Calculated properties

Calculations on wurtzite gallium arsenide (P6₃mc) with PBE0@PBE yield a theoretical band gap of 1.59 eV. In experiments on GaAs (phase not stated), the band gap is 1.42 eV (crystalline material).
With MACE-MPA-0 (machine-learned potential), we obtain for the bismuth oxysulfide (101) surface (I4/mmm) (7.3 Å film) a surface energy of 0.33 J/m².
Calculations on the (110) surface of LiNO2 (Imm2) (13.9 Å film) with DFT (PBE) yield an ionization potential of 6.26 eV.
Calculations on GaAlN2 (R-3m) with DFT (PBE) yield a highest zone-centre vibration of the computed cell of 666.9 cm⁻¹.
With DFT (PBEsol), we obtain for the (11-20) surface of GaAlNP (P3m1) (8.6 Å film) an ionization potential of 4.99 eV.
With DFT (PBE), we obtain for the PtNiSi₂ (010) surface (Pmc2₁) (5.8 Å film) a work function of 4.84 eV.
With PET-MAD-S 1.6+D3(BJ) (machine-learned potential), we obtain for the Sc₂InN₃ (100) surface (P2₁/m) (5.5 Å film) a surface energy of 2.97 J/m².
Calculations on the (111) face of potassium hexachloromolybdate(IV) (Fm-3m) (5.6 Å film) with DFT (PBEsol) yield a work function of 5.13 eV.
With DFT (PBEsol), we obtain for the (100) surface of SrAg2As2 (P4/nmm) (11.0 Å film) a work function of 4.10 eV.
With DFT (PBEsol), we obtain for sodium zinc antimonide (P4/nmm) a volume of 23.6 Å³ per atom. As measured, NaZnSb (P4/nmm) has a volume of 24.61 Å³/atom (diffraction).
With r²SCAN+rVV10, we obtain for Ni₃Ga₄ (C2/m) a volume of 14.0 Å³ per atom. Measurements on Ni3Ga4 (Ia-3d) find a volume of 13.27 Å³/atom (diffraction).
With DFT (PBEsol), we obtain for neutral V_Pt in Ru₂Pt (Immm) (27-atom cell, Ru-rich) a defect formation energy of 2.74 eV.